First-principles data

Ca4Al6O13 (C4A3) (I-43m, cubic)
functional: r2SCAN
a-axis lattice constant: 8.795 angstrom
lab value: a = 8.821 Å (powder diffraction)

LaCuOTe (lanthanum copper oxytelluride) (P4/nmm, tetragonal), V_La^× center, 32-atom simulation cell
functional: HSE06
computed widest gap in the density of states around EF: 2.383 eV
computed occupied-unoccupied gap: 0.000 eV
lab value: undoped LaCuOTe (P4/nmm): band gap = 2.31 eV (298 K, bulk)

Ru3Ir2Ni(11-20) surface (P3m1, trigonal), 8.1 Å thick film
functional: SevenNet-l3i5 (machine-learned potential)
specific surface energy: 2.30 J/m^2

Sb4SeTe5 (Imm2, orthorhombic), Se_Te^× center (site 4 of 5), vs. pure elements, 30 atoms/cell
functional: SevenNet-l3i5 (machine-learned potential)
defect formation energy: -0.08 eV